DFT results

| Crystal | Space group | Case | Theory | Remark | Maximum zone-center phonon frequency (no LO-TO splitting) [cm⁻¹] | experimental value |
|---|---|---|---|---|---|---|
| AlCu | Pm-3m | - | BEEF-vdW | without LO-TO splitting | 241 | - |
| tin sesquioxide | P21/c | biaxial ε_∥ = -0.75%, (001) plane | DFT-r2SCAN | without LO-TO splitting | 652 | - |
| AuCuPd2Sc2 | Amm2 | - | DFT-PBEsol | without LO-TO splitting | 252 | - |
| Al2GaN4Sc | Cmmm | at a pressure of 16 GPa | DFT-PBEsol | without LO-TO splitting | 792 | - |
| BiCuSn | F-43m | - | DFT (LDA) | without LO-TO splitting | 112 | - |
| Zn4SnSiO8 | F-43m | - | DFT-PBEsol | without LO-TO splitting | 749 | - |
| BC2In2 | I4/mmm | - | DFT-r2SCAN | without LO-TO splitting | 1499 | - |
| CsRbSn2O3 | R-3m | at 1.5 GPa | DFT-r2SCAN | without LO-TO splitting | 710 | - |
| MoPd4 | R-3m | +1.5% biaxial strain in the (0001) plane | MEAM (force field) | without LO-TO splitting | 264 | - |
| CoFeGe2Sc | I-4m2 | biaxial ε_∥ = -0.75%, (001) plane | DFT-PBEsol | without LO-TO splitting | 349 | - |
| Se2SnTa | P-6m2 | [1-100] axis strained uniaxially by -2.25% | MACE-MPA-0 (machine-learned potential) | without LO-TO splitting | 255 | - |
| ClInS | P21/m | - | rVV10 | doubtful: it relaxed to a cell whose proportions differ from the given one's by over 8%; without LO-TO splitting | 338 | - |
| gamma-germanium nitride | - | [111] axis strained uniaxially by +3% | DFT-r2SCAN | without LO-TO splitting | 826 | unstrained Ge3N4 (Fd-3m): highest zone-centre phonon = 854 cm⁻¹ (polycrystal, Raman) |
| Au2NbV | P4/mmm | biaxial ε_∥ = -0.75%, (110) plane | DFT-HSE06 | without LO-TO splitting | 204 | - |
| beta-NOTa | P21/c | - | DFT-r2SCAN | without LO-TO splitting | 845 | highest zone-centre phonon = 835 cm⁻¹ (powder, Raman at ambient conditions) |
| Mg2Mn2Ti | I4/mmm | - | MACE-MPA-0 (machine-learned potential) | without LO-TO splitting | 200 | - |
| Cd2S3Zn | P63mc | - | DFT-r2SCAN | without LO-TO splitting | 334 | - |
| GaHf2 | I4/mmm | - | N12 | without LO-TO splitting | 173 | - |
| 2H-tantalum ditelluride | - | - | rVV10 | without LO-TO splitting | 205 | - |
| CdHg2S3TeZn | Amm2 | [010]–[001] shear strain: +4.5% | DFT-PBEsol | without LO-TO splitting | 288 | - |
| AuCoP | P4/nmm | - | DFT-HSE06 | without LO-TO splitting | 390 | - |
| PbSnS2 | R3m | - | DFT-r2SCAN | without LO-TO splitting | 247 | - |
| BaSc2Y | P4/mmm | - | MACE-MPA-0 (machine-learned potential) | without LO-TO splitting | 158 | - |
| Bi2O6SnZn | R3 | - | r2SCAN+D3(BJ)-ATM | without LO-TO splitting | 647 | - |
| ZrPtGa | P63/mmc | - | SOGGA | without LO-TO splitting | 265 | - |
| chromium disilicide | P4/mmm | - | PET-OMat-S (machine-learned potential) | not the ground state; without LO-TO splitting | 457 | CrSi2 (P6222): highest zone-centre phonon = 456 cm⁻¹ (the highest Raman-active mode, at 295 K, by Raman spectroscopy, on a single crystal) |
| AgS3ScSr | Cmcm | at the lattice parameters of SrScAgSe3 | DFT-PBEsol | without LO-TO splitting | 284 | - |
| BaCu2P2 | P4/nmm | - | DFT-PBEsol | without LO-TO splitting | 280 | - |
| PdNiGe | P4/nmm | - | DFT-HSE06 | without LO-TO splitting | 298 | - |
| Li3PSSe3 | Cm | - | rev-vdW-DF2 | without LO-TO splitting | 483 | - |
| zinc metatitanate | Cmc21 | - | r2SCAN+D3(BJ) | without LO-TO splitting | 781 | - |
| GaNa2S4Sc | I-4 | - | r2SCAN+D3(BJ) | without LO-TO splitting | 370 | - |